BaFe2SnO6 (P4/mmm) was studied in PET-OMat-S (machine-learned potential), where its V/N equals 12 Å^3/atom.

Within PBEsol, Zr2Co2In (P4/mbm) (+1.5% [100] uniaxial strain) is found to have a V/N of 16 Å^3/atom.

Within RPBE, PtNi3 (C2/m) (ferromagnetic order) is found to have a V/N of 13 Å^3/atom.

WSeTe (P-6m2) was studied in LDA, where its V/N equals 22 Å^3/atom.

Pb3Se2Te (C2/m) (ordered variant in C2/m) was studied in r2SCAN, where its V/N equals 31 Å^3/atom.

Ba10N5ClBr4 (R-3m) (+1.5% [11-20] uniaxial strain) was studied in PBEsol, where its V/N equals 29 Å^3/atom.

HfZr2GeO8 (Amm2) (pressure: 4.5 GPa) was studied in PET-OMat-S+D3(BJ) (machine-learned potential), where its V/N equals 11 Å^3/atom.

HgTl2Te4 (I-4) was studied in PBEsol, where its V/N equals 35 Å^3/atom.

Within SevenNet-l3i5 (machine-learned potential), Hg2SeS (P-4m2) (under biaxial strain of -2.4% in the (100) plane) is found to have a V/N of 28 Å^3/atom.

Within PBEsol, akimotoite (MgSiO3) (R-3) (+3% biaxial strain in the (0001) plane) is found to have a V/N of 9 Å^3/atom. Experimentally, unstrained MgSiO3 (R-3) has a volume of 8.75 Å³/atom (diffraction).

Ba2LaTaO6 (R-3) (under biaxial strain of +2% in the (0001) plane) was studied in PET-OMat-S (machine-learned potential), where its V/N equals 17 Å^3/atom.

Within MACE-MPA-0 (machine-learned potential), Mg2CdZn3S6 (P3m1) is found to have a V/N of 22 Å^3/atom.

BaSn2PAs (P4mm) (pressure: 6 GPa) was studied in PBEsol, where its V/N equals 29 Å^3/atom.

K2BiNbO6 (Fm-3m) was studied in PBEsol, where its V/N equals 14 Å^3/atom.

GaB3N2As2 (Pmm2) was studied in rVV10, where its V/N equals 15 Å^3/atom.

Within GFN1-xTB (tight binding), Ge-IV (under biaxial strain of +3% in the (110) plane) is found to have a V/N of 23 Å^3/atom. When unstrained Ge (Fd-3m) is measured, the volume is 22.64 Å³/atom (298 K, diffraction).

Ca3Zr3Sn2C2 (P-4m2) (+1% biaxial strain in the (100) plane) was studied in SevenNet-0 (machine-learned potential), where its V/N equals 21 Å^3/atom.

Within PET-OMat-S (machine-learned potential), PdNiSi2 (P21/m) (+4.5% biaxial strain in the (001) plane) is found to have a V/N of 14 Å^3/atom.

Sr2OsGeO6 (Fm-3m) was studied in PBE, where its V/N equals 12 Å^3/atom.

CoCdSb2S2 (Pm) (under biaxial strain of -3% in the (001) plane) was studied in LDA, where its V/N equals 19 Å^3/atom.

H2CdO2 (P-3m1) was studied in LDA, where its V/N equals 9 Å^3/atom. In the lab, H2CdO2 (Cm) shows a volume of 9.85 Å³/atom (diffraction).

Within PBE, IrCu2 (I4/mmm) is found to have a V/N of 13 Å^3/atom.

Within r2SCAN, orthorhombic tridymite (SiO2) (C2221) (+1.6% [100] uniaxial strain) is found to have a V/N of 15 Å^3/atom. Experiment gives unstrained SiO2 (C2221) a volume of 15.08 Å³/atom (diffraction).

Within MACE-MPA-0 (machine-learned potential), Sn2GePb5 (Pmm2) (under biaxial strain of +3% in the (001) plane) is found to have a V/N of 39 Å^3/atom.

W2NbCrN4 (P3m1) (under biaxial strain of +1% in the (0001) plane) was studied in PET-OMat-S (machine-learned potential), where its V/N equals 10 Å^3/atom.

Within PBE, CdVBi2 (R-3m) is found to have a V/N of 26 Å^3/atom.

Within PBE, ScOs2 (P63/mmc) (+1% [1-100] uniaxial strain) is found to have a V/N of 17 Å^3/atom.

Within PBE, CrReS6 (P4/m) (at 20 GPa) is found to have a V/N of 17 Å^3/atom.

Within PBE, Ga7CCl12 (R-3) is found to have a V/N of 22 Å^3/atom.

Within r2SCAN, RuPd2NiGe2 (P-4m2) (under biaxial strain of -0.5% in the (001) plane) is found to have a V/N of 14 Å^3/atom.

Co4GeSi3 (R3) (under biaxial strain of +0.75% in the (0001) plane) was studied in r2SCAN, where its V/N equals 11 Å^3/atom.

TaWN2 (Pmm2) (under biaxial strain of +1.5% in the (001) plane) was studied in PBE, where its V/N equals 11 Å^3/atom.